Calculations on Ti4Nb4W4CoCu3 (space group P-43m) with DFT (r2SCAN) yield an average DOS within approximately ±0.4 eV of the Fermi level of 0.766 states/eV per atom, a spin polarization near E_F of 4.62 % and a largest local magnetic moment (spin contribution) of 1.546 μ_B.
With DFT (r2SCAN), we obtain for orthorhombic HfS2SnTe2 (space group Imma) (+2.4% (001) biaxial strain) an average DOS within approximately ±0.4 eV of the Fermi level of 0.262 states/eV per atom, a total energy per atom referenced to zero strain of 4.531 meV per atom and a mean in-plane stress σ_∥ (positive = tensile) of 1.077 GPa.
Calculations on monoclinic Al5BP6 (space group C2/m) with AM05 yield an average DOS within approximately ±0.4 eV of the Fermi level of 0.223 states/eV per atom.
With WC, we obtain for orthorhombic CdCu2GeS2Te2 (space group Ama2) (+1.6% (100) biaxial strain) an average DOS within approximately ±0.4 eV of the Fermi level of 0.170 states/eV per atom.
Calculations on RhCo2Ni8 (space group C2/m) with vdW-DF-cx yield an average DOS within approximately ±0.4 eV of the Fermi level of 1.346 states/eV per atom, a spin polarization near E_F of -51.78 % and a largest local magnetic moment (spin contribution) of 1.663 μ_B.
Calculations on rhombohedral Te8TiV3 (space group R-3m) (↑↑↓ spin order) with rVV10+SOC yield an average DOS within approximately ±0.4 eV of the Fermi level of 0.778 states/eV per atom, a largest local magnetic moment (spin contribution) of 1.332 μ_B, a maximum absolute local orbital moment of 0.026 μ_B and a ΔE vs. the state converged from a ferromagnetic initial guess of 17.06 meV per V atom.
With DFT (PBEsol), we obtain for MnTe (space group P63/mmc) (remark: not the ground state) an average DOS within approximately ±0.4 eV of the Fermi level of 1.048 states/eV per atom, a spin polarization near E_F of -42.00 % and a largest local magnetic moment (spin contribution) of 3.449 μ_B. As measured, MnTe (P63/mmc) has an ordered moment of 4.62 μB (for Mn, at 2 K, by neutron diffraction, on a single crystal).
With MGGAC, we obtain for CaCu2O3 (space group Pmmn) (-0.5% biaxial strain in the (001) plane) an average DOS within approximately ±0.4 eV of the Fermi level of 0.279 states/eV per atom.
With AM05, we obtain for hexagonal Co3GeTi2 (space group P6_3/mmc) an average DOS within approximately ±0.4 eV of the Fermi level of 1.167 states/eV per atom.
With DFT (r2SCAN), we obtain for InLiS (space group R-3m) (remark: doubtful: the average over energy may be far from the value at the Fermi level itself, and can even change the other way) an average DOS within approximately ±0.4 eV of the Fermi level of 0.137 states/eV per atom.
With r²SCAN+rVV10, we obtain for monoclinic Re2S7TeTi2 (space group Pm) an average DOS within approximately ±0.4 eV of the Fermi level of 0.285 states/eV per atom.
With DFT (r2SCAN), we obtain for tetragonal Cd3Mn2Zr (space group P4/mmm) an average DOS within approximately ±0.4 eV of the Fermi level of 0.540 states/eV per atom and a largest local magnetic moment (spin contribution) of 3.916 μ_B.
With DFT (r2SCAN), we obtain for orthorhombic Al4CoNiRu2 (space group Immm) an average DOS within approximately ±0.4 eV of the Fermi level of 0.331 states/eV per atom and a total energy with respect to the P4/mmm configuration with 100% unlike-atom pairs of 5.615 meV per atom.
Calculations on ZrRuSi (space group Pnma) (+2.4% uniaxial strain along [001], other dimensions held) with BEEF-vdW yield an average DOS within approximately ±0.4 eV of the Fermi level of 0.550 states/eV per atom.
Calculations on CaGaP2O8 (space group C2/m) with AM05 yield an average DOS within approximately ±0.4 eV of the Fermi level of 0.574 states/eV per atom.
With DFT (r2SCAN), we obtain for orthorhombic AlCu5Ni6 (space group Immm) (uniaxial strain ∥ [010]: +2%, transverse dimensions constant) an average DOS within approximately ±0.4 eV of the Fermi level of 1.034 states/eV per atom, a total energy per atom referenced to zero strain of 2.818 meV per atom and a uniaxial tensile stress (negative in compression) of 4.233 GPa.
With WC, we obtain for tetragonal AuPd2Tl (space group P4_2/mmc) (4 GPa) an average DOS within approximately ±0.4 eV of the Fermi level of 0.366 states/eV per atom.
With DFT (PBEsol), we obtain for spinel trinickel tetraselenide (+1.5% (001) biaxial strain) an average DOS within approximately ±0.4 eV of the Fermi level of 0.638 states/eV per atom, a total energy per atom referenced to zero strain of 3.842 meV per atom and a mean in-plane stress σ_∥ (positive = tensile) of 2.259 GPa.
With DFT (r2SCAN), we obtain for monoclinic NiPtTa (space group C2/m) (6 GPa) (remark: doubtful: the average over energy may be far from the value at the Fermi level itself, and can even change the other way) an average DOS within approximately ±0.4 eV of the Fermi level of 0.412 states/eV per atom.
Calculations on triclinic Al11Cr4 (space group P-1) with DFT (r2SCAN) yield an average DOS within approximately ±0.4 eV of the Fermi level of 0.367 states/eV per atom, a spin polarization near E_F of -51.34 % and a largest local magnetic moment (spin contribution) of 2.201 μ_B.
With DFT (r2SCAN), we obtain for orthorhombic In6Rh4Sc3Zr3 (space group Amm2) (8 GPa) an average DOS within approximately ±0.4 eV of the Fermi level of 0.527 states/eV per atom.
With DFT (PBEsol), we obtain for hexagonal Ge3Sc5 (space group P6_3/mcm) (uniaxially strained by +0.8% along [1-100]) an average DOS within approximately ±0.4 eV of the Fermi level of 0.678 states/eV per atom, a total energy per atom referenced to zero strain of 0.742 meV per atom and a uniaxial tensile stress (negative in compression) of 1.498 GPa.
With r²SCAN+SOC, we obtain for orthorhombic FeNb3Ru2Ti6 (space group Cmmm) (uniaxial strain ∥ [100]: -4.5%, transverse dimensions constant) an average DOS within approximately ±0.4 eV of the Fermi level of 0.742 states/eV per atom.
Calculations on orthorhombic NbPdSi (space group Pnma) (uniaxially strained by -1% along [100]) with HISS yield an average DOS within approximately ±0.4 eV of the Fermi level of 0.398 states/eV per atom, a total energy per atom referenced to zero strain of 0.953 meV per atom and a uniaxial tensile stress (negative in compression) of -2.087 GPa.
Calculations on tetragonal Au2MnPt9 (space group P4/mmm) (+0.75% (100) biaxial strain) with OFR2 yield an average DOS within approximately ±0.4 eV of the Fermi level of 0.932 states/eV per atom, a spin polarization near E_F of 5.88 % and a largest local magnetic moment (spin contribution) of 3.840 μ_B.
With hybrid DFT (HSE06), we obtain for tetragonal AsLa2Se (space group P4/mmm) an average DOS within approximately ±0.4 eV of the Fermi level of 0.323 states/eV per atom.
With N12, we obtain for hexagonal EuHg2 (space group P6/mmm) an average DOS within approximately ±0.4 eV of the Fermi level of 1.495 states/eV per atom, a spin polarization near E_F of 63.66 % and a largest local magnetic moment (spin contribution) of 6.660 μ_B.
With HSE06+D3(BJ), we obtain for C26H12Br4GaS14 (space group P21/m) (+0.8% biaxial strain in the (001) plane) an average DOS within approximately ±0.4 eV of the Fermi level of 0.046 states/eV per atom.
With SOGGA11, we obtain for monoclinic vanadium(III) bromide (space group C2/m) (spin polarisation off) an average DOS within approximately ±0.4 eV of the Fermi level of 0.826 states/eV per atom.
With DFT (LDA), we obtain for tetragonal CoCs2F5 (space group P4/mmm) an average DOS within approximately ±0.4 eV of the Fermi level of 0.708 states/eV per atom and a largest local magnetic moment (spin contribution) of 2.219 μ_B.
With hybrid DFT (HSE06), we obtain for triclinic Mn2S8TiV (space group P-1) (67% unlike-species pairs, P-1 ordering) an average DOS within approximately ±0.4 eV of the Fermi level of 0.091 states/eV per atom, a spin polarization near E_F of 84.65 % and a largest local magnetic moment (spin contribution) of 3.407 μ_B.
With DFT (r2SCAN), we obtain for trigonal Mn4NbW (space group P-3m1) (+3% (0001) biaxial strain) (remark: doubtful: the average over energy may be far from the value at the Fermi level itself, and can even change the other way) an average DOS within approximately ±0.4 eV of the Fermi level of 1.369 states/eV per atom.